Simulation summary

[PBEsol] R8 Ge: atomic volume = 20.6 Å3/atom; vs lab value: Ge (Fd-3m): volume 22.64 Å³/atom (298 K, diffraction)
[PBE+rVV10L] SiGe7 [Cm]: DOS within ~0.2 eV of EF = 0.027 states/eV per atom